Experimentally, Ag2S (P21/c) has a volume of 18.93 Å³/atom (diffraction).
Q: What does PET-OMAD-S (machine-learned potential) give for Ag2S [P212121]?
A: The cell volume per atom is 17.4 Å³/atom.